Simulation summary

TaMoSe4, sheet
functional: PBEsol
mean NN distance: 2.544 Å
thickness excluding van der Waals radii: 3.338 Å
cell length a: 3.357 Å
b-axis lattice constant: 5.814 Å
average distance from the Mo site to its 6 nearest neighbors: 2.539 Å

rhombohedral Th<sub>2</sub>Fe<sub>17</sub> (R-3m, no. 166)
functional: r2SCAN
magnetic moment per atom: 2.12 μB/atom
observed: net moment 1.6 μB/atom (at 5 K, by SQUID magnetometry, on a powder)